Calculated properties

Cu6AlGaPtO8 (space group F-43m) | PBEsol | density of states within about 0.4 eV of the Fermi level 0.916 states/eV per atom | spin polarisation near the Fermi level -30.22 % | largest spin moment on one atom 0.474 μB
Cd2NF (space group Fd-3m) | PBEsol | formation energy -0.4 eV per atom
SrAg2SnS3Se (space group P1), uniaxial strain ∥ [010]: +0.75% | HSE06 | longest distance from Sr to its first shell of neighbours 3.506 Å | mean transverse strain -0.236 %
Zn3SSeTe (space group Imm2) | MACE-MPA-0 (machine-learned potential) (remark: without LO-TO splitting) | highest zone-center phonon 257 cm⁻¹
NbCu7 (space group Fm-3m) | MACE-MPA-0 (machine-learned potential) | formation energy 0.2 eV per atom
TaRuFeTl (space group F-43m) | r²SCAN | computed band gap 0.0 eV
lead metastannate (space group R-3) | TM | computed band gap 3.2 eV; vs observed: PbSnO3 (Fd-3m): band gap = 2.8 eV (powder, UV-vis diffuse reflectance)
Mg5TeSe4 (space group Immm), biaxial ε_∥ = +1%, (100) plane | B3PW91 | computed band gap 2.0 eV
C6HI2N3O6 (space group C2) | N12 (remark: doubtful: it includes the strain energy of another functional's geometry) | formation energy 0.0 eV per atom
silane (space group C2/c), external pressure of 2 GPa | HSE06+D3(BJ) | computed smallest direct gap 7.087 eV
Sr2TeI2 (space group R-3m) | r2SCAN+D3(BJ) | volume 42 Å³ per atom
ZrTaGeSn (space group P3m1) | r²SCAN | density 9.119 g/cm³ | mean distance to the nearest neighbour 2.687 Å | lattice constant a 3.779 Å | lattice constant c 27.30 Å | mean distance from the Ge site to its 6 nearest neighbours 2.622 Å
MgZn2F6 (space group P-31m) | LDA | hole mass (harmonic mean over directions) 1.908 m_e
In2BiAs (space group P-4m2) | SevenNet-0+D3(BJ) (machine-learned potential) | lowest optical phonon at the zone centre (negative if imaginary) 40.35 cm⁻¹
PtNi7Ge4 (space group P-3m1) | r2SCAN+rVV10 | computed band gap 0.0 eV
MoVPt2S8 (space group P2) | SevenNet-l3i5 (machine-learned potential) (remark: doubtful: it includes the strain energy of another functional's geometry) | formation energy -0.5 eV per atom